{"formula": "CuNi4Ta", "sg": "F-43m, no. 216", "xc": "r²SCAN", "density of electronic states g(E) within roughly 0.4 eV on either side of the Fermi level [states/eV per atom]": 0.678}
{"formula": "NaBH4", "sg": "P4_2/nmc, no. 137", "case": "(110) surface plane, thickness t = 9.0 Å", "xc": "GGA-PBEsol", "γ_surf [J/m²]": 0.1}
{"formula": "Nb2HfN", "sg": "P4/nmm, no. 129", "xc": "PET-MAD-S 1.6 (machine-learned potential)", "volume [Å³ per atom]": 15}
{"formula": "Ag2Au10Ca", "sg": "P-1, no. 2", "case": "neutral Au on the Ag site, 26-atom supercell, referenced to the pure elements", "xc": "HSE", "remark": "doubtful: it includes the strain energy of another functional's geometry", "formation energy E_f [eV]": -0.1}
{"formula": "Pt3NiNb8", "sg": "I4mm, no. 107", "xc": "GGA-PBEsol", "volume [Å³ per atom]": 16}
{"formula": "Ga4Pd3PtCa2", "sg": "P-4m2, no. 115", "case": "neutral Ga on the Pd site (4-fold site), 30-atom supercell, referenced to the pure elements", "xc": "HSE", "remark": "doubtful: it includes the strain energy of another functional's geometry", "formation energy E_f [eV]": 1.4}
{"formula": "NiCuSrF6", "sg": "C2, no. 5", "case": "neutral native F interstitial, 27-site supercell", "xc": "HSE", "remark": "doubtful", "calculated largest energy gap near the Fermi level [eV]": 2.282}
{"formula": "Ga2Ag2S3Te", "sg": "C2, no. 5", "case": "Br-for-S substitution (site 1 of 2), on 1 of 12 sublattice sites", "xc": "HSE", "remark": "doubtful: it includes the strain energy of another functional's geometry", "substitution energy E_sub [eV]": 1.6}
{"formula": "Y2NiAs2", "sg": "P63/mmc", "case": "(11-20) surface, 8.1 Å film", "xc": "GGA-PBEsol", "γ_surf [J/m²]": 1.5}
{"formula": "PbSnSe2", "sg": "R-3m", "xc": "PET-OMat-S (machine-learned potential)", "ΔH_f [eV atom⁻¹]": -0.5}
{"formula": "CuInO3", "sg": "R3m", "xc": "r²SCAN", "volume [Å³ per atom]": 11}
{"formula": "Mo2SiGe3", "sg": "Cm", "case": "(010) surface, 4.9 Å film", "xc": "r²SCAN", "density of electronic states g(E) within roughly 0.2 eV on either side of the Fermi level [states/eV per atom]": 0.466}
{"formula": "Sn3InAu4Sr2", "sg": "P-4m2, no. 115", "case": "Mg-for-In substitution, on 1 of 4 sublattice sites", "xc": "r²SCAN+SOC", "density of electronic states g(E) within roughly 0.4 eV on either side of the Fermi level [states/eV per atom]": 0.371}
{"formula": "Pt2Ta5Ti", "sg": "P-4m2, no. 115", "case": "neutral Pt vacancy, 32-atom supercell, referenced to the pure elements", "xc": "HSE", "remark": "doubtful: it includes the strain energy of another functional's geometry", "formation energy E_f [eV]": 6.2}
{"formula": "ReTl2Cl6", "sg": "Fm-3m, no. 225", "case": "(111) surface plane, thickness t = 11.2 Å", "xc": "HSE", "remark": "not the ground state", "γ_surf [J/m²]": 0.0}
{"formula": "BaTiPt", "sg": "P4/nmm", "xc": "PET-MAD-S 1.6 (machine-learned potential)", "volume [Å³ per atom]": 27}
{"formula": "Hf3ZrC2Sn2", "sg": "P3m1", "case": "neutral C vacancy (next to 6 Hf), 32-atom cell, from the pure elements", "xc": "HSE", "remark": "doubtful: it includes the strain energy of another functional's geometry", "formation energy E_f [eV]": 3.5}
{"formula": "Ag2TiF8", "sg": "P-3m1, no. 164", "xc": "r²SCAN", "volume [Å³ per atom]": 14}
{"formula": "MoWNb", "sg": "I4mm, no. 107", "case": "(100) surface plane, thickness t = 11.1 Å", "xc": "HSE", "density of electronic states g(E) within roughly 0.2 eV on either side of the Fermi level [states/eV per atom]": 0.608}
{"formula": "CuPd3Pt2", "sg": "P4/mmm, no. 123", "case": "(101) surface plane, thickness t = 10.7 Å", "xc": "optB88-vdW", "remark": "doubtful: it includes the strain energy of another functional's geometry", "γ_surf [J/m²]": 1.9}
{"formula": "HfNAt", "case": "sheet", "xc": "r²SCAN", "VBM depth below vacuum [eV]": 5.3}
{"formula": "cubic pyrochlore Nb2Ca2O7", "xc": "GGA-PBEsol", "calculated largest energy gap near the Fermi level [eV]": 1.709, "calculated energy gap between occupied and unoccupied states [eV]": 1.709, "lab value": "Nb2Ca2O7 (phase not stated): band gap 4.3 eV (powder)"}
{"formula": "Zn2PtZr", "sg": "F-43m, no. 216", "case": "Ag-for-Zn substitution (next to 4 Pt and 4 Zn), on 1 of 16 sublattice sites", "xc": "HSE", "density of electronic states g(E) within roughly 0.4 eV on either side of the Fermi level [states/eV per atom]": 0.370}
{"formula": "AlNiGe", "sg": "F-43m, no. 216", "case": "Pd-for-Ni substitution, on 1 of 8 sublattice sites", "xc": "MS-B86bl", "density of electronic states g(E) within roughly 0.4 eV on either side of the Fermi level [states/eV per atom]": 0.317}
{"formula": "ceria (CeO2)", "sg": "Fm-3m", "case": "(311) surface, 9.8 Å film", "xc": "HISS", "calculated min. direct gap [eV]": 4.300, "lab value": "bulk CeO2 (cubic fluorite, Fm-3m): smallest direct gap 3.27 eV (powder, UV-vis absorption)"}
{"formula": "Cu2Ni2Ru", "sg": "R-3m, no. 166", "xc": "HSE", "density of electronic states g(E) within roughly 0.2 eV on either side of the Fermi level [states/eV per atom]": 0.465}
{"formula": "GaTi3", "sg": "Pm-3m, no. 221", "case": "(111) surface plane, thickness t = 11.5 Å", "xc": "SG4", "γ_surf [J/m²]": 2.2}
{"formula": "Cu4Pd5", "sg": "I4/mmm, no. 139", "xc": "GGA-PBEsol", "volume [Å³ per atom]": 13}
{"formula": "InZn4Ag", "sg": "F-43m, no. 216", "case": "neutral In on the Zn site, 24-site supercell", "xc": "r²SCAN+SOC", "remark": "doubtful", "density of electronic states g(E) within roughly 0.4 eV on either side of the Fermi level [states/eV per atom]": 0.321}
{"formula": "tetragonal SrTiO3", "sg": "I4/mcm", "case": "Y substituting for Ti, 1 in 8", "xc": "GGA-PBEsol", "remark": "doubtful: the moment doesn't fit the electron count, so bands are partly filled on this k-mesh", "calculated largest energy gap near the Fermi level [eV]": 1.947, "calculated energy gap between occupied and unoccupied states [eV]": 0.000, "lab value": "undoped SrTiO3 (I4/mcm): band gap 3.2 eV (single crystal, 4.2 K, spectroscopic ellipsometry)"}
{"formula": "Y2CuGa", "sg": "Fm-3m", "case": "(110) surface, 4.9 Å film", "xc": "GGA-PBEsol", "γ_surf [J/m²]": 1.2}
{"formula": "tetragonal scheelite VBiO4", "case": "As-for-vanadium substitution, on 1 of 4 sublattice sites", "xc": "GGA-PBEsol", "substitution energy E_sub [eV]": 3.8}